Th2GeSe in #141; r2SCAN+rVV10; net moment: 0.00 μB per atom
Sc6Rh8Hg3 in P4/mmm, compare: mixture; PBEsol; volume in PBEsol: 16.83 Å³ per atom; formation energy in PBEsol: -0.727 eV per atom
SrGd7Sc8HO15 in Cm; HSE06; density: 5.27 g/cm³
Nb2CaO4 in #63; r2SCAN; volume: 11.9 Å³ per atom [experiment: Nb2CaO4 (Pbcm): volume = 12.55 Å³/atom (diffraction)]